Computed values

Task: estimate the rVV10 result for C$_7$H$_6$N$_4$O (P$\bar{1}$, no. 2) (remark: doubtful).
Answer: CBM effective mass 5.49 m₀

Task: estimate the PBEsol result for MoTaTi$_2$GeSi (Pm, no. 6) (shear strain of +2.4% between the [001] and [010] directions).
Answer: average DOS within approximately ±0.4 eV of the Fermi level 0.685 states/eV per atom, strain energy 3.870 meV/atom and shear stress τ 3.360 GPa

Task: estimate the GLLB-SC result for Rh$_4$Sb$_4$SeS$_3$ (R3, no. 146) (under biaxial strain of +3% in the (0001) plane).
Answer: theoretical direct band gap 1.370 eV

In the lab, LaAlO3 (Pm-3m) shows a volume of 11.11 Å³/atom (diffraction).
Task: estimate the MACE-MPA-0 (machine-learned potential) result for lanthanum aluminum oxide (LaAlO$_3$) (P2$_1$/m, no. 11).
Answer: cell volume per atom 14.4 Å^3/atom

Q: What does r2SCAN give for CrVF6 (R-3)?
A: The theoretical bandgap is 1.07 eV.

Q: What does r2SCAN give for the Mn-Fe-Co compound Mn$_3$Fe$_2$Co$_2$ (R3m, no. 160) ((0001) biaxial strain, ε$_∥$ = +1%, ε$_⊥$ = 0)?
A: The average nearest-neighbor distance is 2.406 Å, the minimum distance from Fe to its nearest neighbors is 2.381 Å and the d$_{max}$ from Fe to its first coordination shell is 2.493 Å.

Q: What does PBEsol give for magnesium iron hydride (Mg$_2$FeH$_6$) (Fm$\bar{3}$m, no. 225) (shear strain of +4.5% between the [110] and [001] directions)?
A: The lowest zone-center optical phonon frequency (negative if imaginary) is 198.4 cm⁻¹.

Task: estimate the PBEsol result for scandium copper carbide (Sc$_2$CuC$_2$) (C2/m, no. 12).
Answer: refractive index at a wavelength of 193 nm 1.577 and absorption index k at 193 nm 1.615

Task: estimate the PET-MAD-S 1.6+D3(BJ) (machine-learned potential) result for Hg$_4$Se$_3$S (Cc, no. 9).
Answer: ΔE$_f$ -0.25 eV per atom

Task: estimate the r2SCAN result for MgLa3O (Pm-3m) (at 1 GPa).
Answer: cell length a 5.094 Å, ρ$_{calc}$ 5.741 g/cc, average nearest-neighbor distance 2.758 Å, minimum distance from O to its nearest neighbors 2.547 Å, d$_{max}$ from O to its first coordination shell 2.547 Å and volume strain ε$_V$ -1.667 %

Task: estimate the MS1 result for lithium lutetium palladium germanide (LiLuPdGe) (F$\bar{4}$3m, no. 216).
Answer: hole effective mass (harmonic mean over directions) 0.218 m₀

Task: estimate the PBEsol result for cesium lithium cadmium selenide (CsLiCdSe$_2$) (Cm, no. 8) (remark: doubtful: it relaxed to a cell whose proportions differ from the given one's by over 8%).
Answer: cell volume per atom 27.8 Å^3/atom